Calculated properties

| Formula | Symmetry | Case | Method | Remark | Theoretical band gap [eV] | experimental value |
|---|---|---|---|---|---|---|
| LuSe2 | C2/m | - | DFT-r2SCAN | - | 1.11 | - |
| Ga4SnO8 | C2/m | - | DFT-HSE06 | - | 4.05 | - |
| CdSe | P3221 | - | HSE06+D3 | - | 1.30 | CdSe (hexagonal): band gap = 1.75 eV (A valence band) |
| Y3ScO6 | Ia-3 | - | DD-r2SCANH with spin-orbit coupling | - | 6.43 | - |
| calcium-ferrite-type CaGa2O4 | Pnma | - | DFT-HSE06 | - | 5.08 | - |
| ErNi5H6 | P3m1 | - | DFT-r2SCAN | 4f levels left out | 0.00 | - |
| PbSiTe2 | Pm | - | DFT-HSE06 | without spin-orbit coupling | 0.50 | - |
| palmierite-type tristrontium phosphate | - | - | DFT-HSE06 | - | 7.40 | - |
| SrTa4O11 | P6322 | - | r2SCAN+rVV10 | - | 4.07 | - |
| Ag2IrO4 | C2/m | - | DFT-r2SCAN | - | 0.00 | - |
| Ba3Lu2O6 | I4/mmm | - | G0W0 with spin-orbit coupling | - | 4.11 | - |
| Sr2BiScO6 | P21/c | - | DD-r2SCANH with spin-orbit coupling | - | 4.57 | - |
| ThPd5Ag2 | I4/mmm | - | DFT-r2SCAN | - | 0.00 | - |
| Ag3Cd | I4/mmm | - | DFT-r2SCAN | - | 0.00 | - |
| AgSnF6 | P-1 | - | DFT-HSE06 | - | 2.90 | - |
| rock-salt MgSe | Fm-3m | - | G0W0 with spin-orbit coupling | - | 3.42 | MgSe (zinc blende, F-43m): band gap = 4.05 eV (300 K) |
| SrGa2Se2S2 | Cccm | - | DFT-HSE06 | - | 3.23 | - |
| BaBS3 | P1 | - | DFT-HSE06 | - | 2.51 | - |
| stannous telluride | Pnma | - | DFT-HSE06 | - | 0.32 | SnTe (Fm-3m): band gap = 0.3 eV (0 K) |
| CaGa2GeN4 | I-42m | - | DFT-HSE06 | - | 2.85 | - |
| AgPS | Pnma | - | DFT-HSE06 | - | 0.87 | - |
| InO(OH) | Pmn21 | - | HSE06+D3 | - | 3.71 | optical gap = 3.7 eV (at an unstated temperature, by diffuse reflectance, on a powder) |
| ilmenite-type MgSnO3 | R-3 | - | DD-r2SCANH with spin-orbit coupling | - | 5.93 | MgSnO3 (phase not stated): optical gap = 3.38 eV (film, direct allowed, spray-deposited from 1:1 Mg:Sn solution, annealed at 500 C, Tauc plot) |
| CeZr7O16 | P-4m2 | - | DFT-HSE06 | - | 4.01 | - |
| gadolinium zirconate | Fd-3m | - | DFT-HSE06 | - | 4.69 | - |
| CaHf3N4 | C2/m | - | DFT-r2SCAN | - | 0.00 | - |
| LiMg3Ga3 | Cmcm | - | DFT-r2SCAN | - | 0.00 | - |
| KLiS | P63/mmc | - | DFT-r2SCAN | - | 3.38 | - |
| tantalum orthoborate | I41/amd | start: r²SCAN | GW (G₀W₀@r2SCAN) | - | 5.63 | - |
| La3GaTe2 | Fddd | - | DFT-HSE06 | - | 0.00 | - |
| Nd3GaO6 | Cmc21 | - | HSE06+D3 | 4f levels left out | 5.41 | - |
| Cd3Nb6O11 | P-3m1 | start: r²SCAN | GW (G₀W₀@r2SCAN) | - | 1.01 | - |